Calculated properties

DFT-PBE gives cubic Ba2BiTaS6 (Fm-3m, #225) a volume of 27.0 Å³ per atom.
PET-OMat-S (machine-learned potential) gives monoclinic CdZn2SeTe2 (Cm, #8) ((010)-plane biaxial strain: +2.4%) a volume of 30.5 Å³ per atom.
SevenNet-0 (machine-learned potential) predicts that rhombohedral NiZnTi2O6 (R3, #146) (uniaxial [1-100] strain of -2%) has a volume of 10.5 Å³ per atom.
DFT-PBE predicts that GeSn3O8 (Cmmm) has a volume of 11.9 Å³ per atom.
PET-OMAD-S (machine-learned potential) predicts that trigonal PtAuNi2Si2 (P3m1, #156) ((0001)-plane biaxial strain: -1.5%) has a volume of 13.6 Å³ per atom.
DFT-PBEsol predicts that orthorhombic MnCoNi2 (Pmmm, #47) ((010)-plane biaxial strain: +1.5%) has a volume of 10.8 Å³ per atom.
When unstrained CdS (F-43m) is measured, the volume is 24.81 Å³/atom (diffraction). DFT-PBEsol gives hexagonal cadmium monosulfide (P63/mmc, #194) (uniaxial [11-20] strain of +1%) a volume of 20.1 Å³ per atom.
DFT-PBE predicts that zinc-blende beryllium telluride has a volume of 22.8 Å³ per atom.